First-principles data

Experimentally, unstrained Rh3V (Pm-3m) has a volume of 13.66 Å³/atom (diffraction). Calculations on L12 Rh3V (+2.4% [001] uniaxial strain) with DFT (r2SCAN) yield a volume of 13.6 Å³ per atom.